RPBE predicts that C14 Laves phase TiFe2 (P63/mmc, #194) (-1.6% biaxial strain in the (0001) plane) (remark: doubtful) has a cell volume per atom of 12.9 Å^3/atom. As measured, unstrained TiFe2 (P63/mmc) has a volume of 13.00 Å³/atom (diffraction).
Stillinger-Weber (force field) predicts that ordered HgS0.5Te0.25Se0.25 (P-4m2, #115) has a G_VRH of 18.25 GPa, a Young's modulus (Voigt–Reuss–Hill average) of 49.27 GPa, a c11 of 76.22 GPa, a c12 of 38.54 GPa, a c13 of 47.16 GPa and a c33 of 75.62 GPa.
SCAN predicts that In1 O4 Sr1 V1 (I4mm, #107) (at 7.5 GPa) has a spin polarization around the Fermi energy of 41.27 % and a largest local spin magnetic moment μ_spin of 1.268 Bohr magnetons.
HSE06@PBE predicts that cubic LaAlO3 (Pm-3m) (+1.5% uniaxial strain along [111]) has a computed electronic band gap of 5.13 eV. As measured, unstrained LaAlO3 (amorphous) has a band gap of 5.6 eV.
DFT (PBEsol) gives Ag1 K1 O6 Ta2 (R32, #155) a ρ of 8.094 g/cm^3, a nearest-neighbor distance averaged over all atoms of 2.111 Å, a cell length a of 5.583 Å, a lattice parameter c of 13.79 Å and an avg. NN distance at the K site (6 neighbors) of 2.747 Å.
EAM (force field) predicts that 2H-Ag (-3.6% biaxial strain in the (0001) plane, other dimensions held) has a ΔE vs. the undeformed cell of 39.17 meV atom⁻¹ and an average in-plane stress (σxx + σyy)/2 (tensile > 0) of -11.34 GPa.
DFT-LDA gives ordered Ta0.75Nb0.25C (Cmmm, #65) a density of states within about 0.4 eV of the Fermi energy of 0.321 states/eV per atom.
HSE06@PBE gives an atomically thin sheet of ordered InSe0.5S0.5 a computed electronic band gap of 2.21 eV.
PET-OMat-S (machine-learned potential) predicts that Al3 Co2 Ni2 (R-3m, #166) has a G_VRH of 62.89 GPa, a Young's modulus (Voigt–Reuss–Hill average) of 164.0 GPa, a c11 of 210.2 GPa, a c12 of 113.9 GPa, a c13 of 73.73 GPa and a c33 of 315.7 GPa.
B3LYP predicts that Cu1 Sb1 Te2 (Pnma, #62) has a computed Eg (direct) of 1.560 eV.
EAM (force field) predicts that Ag2 Co1 Cu1 (P-6m2, #187) (+1% biaxial strain in the (0001) plane, other dimensions held) has a ΔE vs. the undeformed cell of 2.766 meV atom⁻¹ and an average in-plane stress (σxx + σyy)/2 (tensile > 0) of 2.969 GPa.
AM05 gives Ni1 Pt1 Si1 (F-43m, #216) (at 15 GPa) a density of states within about 0.2 eV of the Fermi energy of 0.548 states/eV per atom and a mean Fermi velocity ⟨vF⟩ of 7.213 10⁵ m/s.
LAK gives Ag7AuIn4 (P-6m2) (at 8 GPa) a density of states within about 0.4 eV of the Fermi energy of 0.200 states/eV per atom.
PET-OMAD-S (machine-learned potential) gives Ag1 Au1 Hg2 (Pmm2, #25) (-1.5% biaxial strain in the (001) plane) a ΔE vs. the undeformed cell of 1.733 meV atom⁻¹ and an average in-plane stress (σxx + σyy)/2 (tensile > 0) of -0.910 GPa.
DFT (PBE) predicts that Al1 Au1 In1 (F-43m, #216) has a density of states within about 0.2 eV of the Fermi energy of 0.309 states/eV per atom, a mean Fermi velocity ⟨vF⟩ of 11.70 10⁵ m/s, a G_VRH of 23.28 GPa, a Young's modulus (Voigt–Reuss–Hill average) of 63.52 GPa, a c11 of 102.5 GPa and a c12 of 65.67 GPa.
GFN1-xTB (tight binding) gives Ge2 Si3 Sn1 (P3m1, #156) a G_VRH of 29.99 GPa, a Young's modulus (Voigt–Reuss–Hill average) of 78.91 GPa, a c11 of 115.0 GPa, a c12 of 50.15 GPa, a c13 of 45.06 GPa and a c33 of 131.4 GPa.
revPBE gives Al1 Fe1 La2 O6 (C2/m, #12) a net spin moment of 0.50 Bohr magnetons per atom.
DFT (PBEsol) predicts that Be1 Cr1 N2 (P63/mmc, #194) has an E_form of -0.80 eV atom⁻¹.
RPBE predicts that Ge2 Hf1 Ni1 (Pmc21, #26) (remark: doubtful: it includes the strain energy of another functional's geometry) has an E_form of -0.27 eV atom⁻¹.
DFT (PBEsol) predicts that beta-Sn (I41/amd) (-2.4% uniaxial strain along [110], other dimensions held) has a lowest zone-center optical phonon frequency (negative if imaginary) of 42.77 1/cm.
Tersoff (force field) gives ordered Ge0.25Si0.75 (P-6m2, #187) (-0.75% biaxial strain in the (11-20) plane) a ΔE vs. the undeformed cell of 1.385 meV atom⁻¹ and an average in-plane stress (σxx + σyy)/2 (tensile > 0) of -1.447 GPa.
MACE-MPA-0 (machine-learned potential) predicts that Ru1 Si1 V1 (F-43m, #216) has a longitudinal wave speed cL in a polycrystal of 6.443 km s⁻¹, a polycrystalline shear wave velocity of 3.012 km s⁻¹ and a Debye characteristic temperature from elastic data of 401.4 K.
DFT (PBE) gives ordered Hf0.5Ti0.5Si2 (C2/m, #12) (remark: doubtful: it includes the strain energy of another functional's geometry) an E_form of -0.53 eV atom⁻¹.
r2SCAN meta-GGA gives w-BN (P63mc) (+1.5% uniaxial strain along [0001]) a ΔE vs. the undeformed cell of 4.066 meV atom⁻¹ and an axial stress under uniaxial loading (tensile positive) of 14.97 GPa.
rigid-ion Morse (force field) gives Ge1 O6 Si1 Sn1 (P1, #1) (-3% biaxial strain in the (001) plane) a cell volume per atom of 15.3 Å^3/atom.
MEAM (force field) gives Co3 Pd1 (P-3m1, #164) a lowest zone-center optical phonon frequency (negative if imaginary) of 25.90 1/cm.
DFT (PBEsol) gives Ca1 Mg2 Sb2 (P-3m1, #164) (+2.4% biaxial strain in the (10-10) plane, other dimensions held) a ΔE vs. the undeformed cell of 9.334 meV atom⁻¹ and an average in-plane stress (σxx + σyy)/2 (tensile > 0) of 2.129 GPa.
PET-OMat-S (machine-learned potential) predicts that CoPd (Pmmn) (-0.75% biaxial strain in the (010) plane) has a cell volume per atom of 13.3 Å^3/atom.
DFT (PBEsol) predicts that Fe2 Ni5 Pt1 (P4/mmm, #123) (+1% uniaxial strain along [001], other dimensions held) has a net spin moment of 1.17 Bohr magnetons per atom.
PET-OMat-S (machine-learned potential) predicts that Au2 Cu1 In3 Sn6 (P-3m1, #164) has an E_form of -0.03 eV atom⁻¹.
DFT-LDA predicts that Co2 Ge2 Y1 (I4/mmm, #139) has a cell volume per atom of 14.8 Å^3/atom.
DFT (PBEsol) gives ordered Ga0.75Al0.25N (P-43m, #215) (+2% biaxial strain in the (001) plane, other dimensions held) a static k value of 10.5.